| Compound | Symmetry | Case | Theory | Remark | Result | measured |
|---|---|---|---|---|---|---|
| Li3FeO4 | P2/c | - | r2SCAN | - | magnetisation μ0M in r2SCAN 0.00 T | - |
| Ba2MnTaO6 | I4/mmm | - | PBE | - | magnetic moment 0.0 μB/atom | - |
| FeNi2Pt | P4/mmm | - | r2SCAN | - | largest atomic moment 3.36 μB; magnetisation 1.26 T; size of the spin polarisation at Fermi level 55 %; lead of parallel spins over the best other order 88 meV per magnetic atom | - |
| MnFe2S4 | Pc | - | r2SCAN | - | largest atomic moment 4.09 μB; magnetisation 0.00 T; lead of parallel spins over the best other order -459 meV per magnetic atom | - |
| AlMo3O6 | R-3 | - | r²SCAN+U | - | density 6.18 g/cm³; energy above competing phases 29 meV/atom | - |
| Na2LiVO4 | Fdd2 | - | r2SCAN | - | density 2.40 g/cm³; cohesive energy 4.73 eV/atom | - |
| Bi7Te4S3 | R3m | - | r2SCAN | - | magnetic moment 0.0 μB/atom | - |
| AgCd2Xe2I5 | Cm | - | r²SCAN+D4 | - | volume 46 Å³/atom | - |
| CaB2O4 | C2 | - | r2SCAN | - | volume 11 Å³/atom | CaB2O4 (Pccn): volume = 10.35 Å³/atom (diffraction) |
| LiScSi2O6 pyroxene | C2/c | - | AFQMC on the volume (with the RPA's size correction and r²SCAN's curve) | - | volume by AFQMC 10.97 Å³ per atom; bulk modulus by AFQMC 111 GPa | volume = 11.02 Å³/atom (diffraction), bulk modulus = 111 GPa (clinopyroxene HT-C2/c) |
| CrSnF8 | Cmmm | - | r²SCAN+rVV10 | - | computed band gap 0.3 eV | - |
| Cs2TlBiI6 | Fm-3m | - | HSE06 | - | computed band gap 1.7 eV | - |
| orthorhombic YFeO3 | Pnma | - | r2SCAN | - | formation energy -2.8 eV/atom | - |
| Li5Sn2 | R-3m | - | r2SCAN | - | formation energy -0.4 eV/atom | formation enthalpy = -282 kJ/mol (δ) |
| KFePO4 | I-4 | - | r²SCAN+rVV10 | - | largest atomic moment 3.29 μB; magnetisation 0.00 T; lead of parallel spins over the best other order -4 meV per magnetic atom | - |
| Ho5Tl3 | C2/m | - | r2SCAN | 4f moments left out | magnetic moment 0.0 μB/atom | - |
| Hg3C2H2 | I2_13 | - | DD-r²SCANH with spin-orbit coupling | - | excess of the least direct gap over the band gap by DD-r2SCANH 0.00 eV | - |
| LiVAs | P4/nmm | - | r2SCAN | - | magnetic moment 0.0 μB/atom | - |
| Li2CaGe | Pnma | - | HSE06 | - | volume 21 Å³/atom | - |
| K2LiCrF6 | P4/mmm | transition: Néel | PBE force theorem, Monte Carlo | - | Néel temperature by the force theorem 82 K | - |
| NaAgF2 | P6_3/mmc | - | r2SCAN | - | magnetic moment 0.0 μB/atom | - |
| RaCrO3 | P6_3/mmc | - | r²SCAN+U | - | density 7.48 g/cm³; states at Fermi level 0.43 per eV per atom | - |
| LaCr12B6 | C2/m | - | r2SCAN | - | volume 11 Å³/atom | - |
| CsTiTaO5 | C2/m | - | r2SCAN | - | bulk modulus 78 GPa | - |
| CsBaBr2Cl | Pnma | - | PBE | - | volume 42 Å³/atom | - |
| ThNiAsN | P4/nmm | - | r2SCAN | - | formation energy -1.3 eV/atom | - |
| Mn4As2S | I-4m2 | - | r2SCAN | - | largest atomic moment 4.15 μB; magnetisation 0.00 T; lead of parallel spins over the best other order -392.1 meV per magnetic atom | - |
| BaSmIr | Pnma | - | r2SCAN | - | volume 30 Å³/atom | - |
| half-Heusler TiRhSn | - | - | PBE | - | volume 20 Å³/atom | - |
| KLiSe | P4/nmm | - | r2SCAN | - | shear modulus 16 GPa; Young's modulus 41 GPa | - |
| AgVF6 | R-3 | - | HSE06 | - | computed band gap 2.2 eV | - |
| LiCa2Zn | Pmma | - | r2SCAN | - | formation energy -0.1 eV/atom | - |